DFT results

Hf5TiN6 (space group P2/m) by GGA-PBEsol → volume 11.0 Å³/atom
SnF2Br2 (space group Cmmm) by PBE+D3(BJ) → mean electron mass 0.39 m_e
CaEu2Zn8 (space group Immm) by PBE+U → net moment 1.34 μB/atom
LuScZr2O7 (space group Imma) by r²SCAN0 → calculated smallest direct gap 4.652 eV
Ti3Co2NiSi3 (space group Amm2, #38) by RPBE → density of states within about 0.2 eV of the Fermi level 0.776 states/eV per atom
TaSi5C2Ge4 (space group Pm, #6) by GGA-PBEsol → mean distance from the Ta site to its 6 nearest neighbours 2.717 Å
LiScZn2O4 (space group P4/mmm, #123) by GGA-PBE → volume 11.2 Å³/atom
TiNbRu2 (space group Fm-3m, #225) by optB88-vdW → volume 15.3 Å³/atom
Rb3PdVO4 (space group Cmcm, #63) by r²SCAN → largest spin moment on one atom 1.650 μB
TaZrN2 (space group P-6m2), on the lattice of HfZrN2 by GGA-PBE (remark: doubtful) → mean Fermi velocity 4.328 10⁵ m/s
As (space group Cmce), +1.5% uniaxial strain along [001] by PBE+D3(BJ) → longest distance from As to its first shell of neighbours 2.509 Å, mean transverse strain -0.299 %
CuO, 2D sheet, on the lattice of SnO by GGA-PBEsol → mean distance to the nearest neighbour 1.911 Å, mean distance from the Cu site to its 4 nearest neighbours 1.911 Å
Sb4S3Se3 (space group P21/m, #11) by HSE → calculated band gap 1.36 eV; vs lab value: Sb4S3Se3 (alloy, Pnma): band gap 1.33 eV (nanostructure, optical absorption)
AlGe2TaO6 (space group Fm-3m, #225), at 5 GPa by GGA-PBEsol → mean electron mass 0.27 m_e
BaSrZrTiO6 (space group Pmmm, #47) by SevenNet-0 (machine-learned potential) → volume 13.9 Å³/atom
Ag2Cu3AuSn2 (space group Pm, #6), +0.5% biaxial strain in the (001) plane by CHGNet 0.3.0 (machine-learned potential) (remark: doubtful: it relaxed to a cell whose proportions differ from the given one's by over 8%) → volume 17.4 Å³/atom
InAg7O4 (space group C2/m), at 20 GPa by GGA-PBE → volume 14.6 Å³/atom
Rb4SnPtBr12 (space group P-3m1, #164) by GGA-PBE → volume 40.1 Å³/atom
Co2TlS2 (space group I4/mmm) by LDA → net moment 0.28 μB/atom; vs lab value: net moment 0.328 μB/atom (from the saturation magnetisation)
InScO3 (space group P3m1), on the lattice of LuScO3 by GGA-PBEsol → mean electron mass 0.34 m_e
β-Ge3N4 (space group P63/m, #176) by GGA-PBE → mean electron mass 0.22 m_e
K2BaMgP2O8 (space group P-3m1, #164) by TPSS → calculated smallest direct gap 5.886 eV
Ga3PAsSb (space group Imm2) by r²SCAN+rVV10 → hole mass (harmonic mean over directions) 0.127 m_e
Ge2ZrTiO6 (space group Pmm2, #25) by GGA-PBE → energy of formation -2.27 eV/atom
GaAl2PAs2 (space group P3m1, #156), at 3 GPa by GLLB-SC → calculated band gap 2.19 eV
Hf2MnCo (space group P4/mmm, #123), P4/mmm order with 33% unlike pairs by GGA-PBE → calculated band gap 0.00 eV
alpha-BeCl2 (space group Ibam) by rev-vdW-DF2 → mean electron mass 0.64 m_e
TiGeO4 (space group F-43m, #216) by r²SCAN → lattice constant a 8.162 Å, density 2.253 g/cm³, shortest distance from Ti to its first shell of neighbours 1.799 Å, longest distance from Ti to its first shell of neighbours 1.799 Å
MoOs2Al (space group Fm-3m, #225) by MACE-MPA-0 (machine-learned potential) → energy of formation -0.14 eV/atom
TaMoS4 (space group P-6m2, #187), +3% biaxial strain in the (0001) plane by rVV10 → density of states within about 0.2 eV of the Fermi level 0.420 states/eV per atom
BiSbSe3 (space group R3m, #160), at 8 GPa by WC → density of states within about 0.2 eV of the Fermi level 0.226 states/eV per atom
Na3AgNiO3 (space group Cc) by PBE+U → lattice constant a 11.53 Å, lattice constant b 5.470 Å, lattice constant c 8.268 Å, β of the conventional cell 109.1 °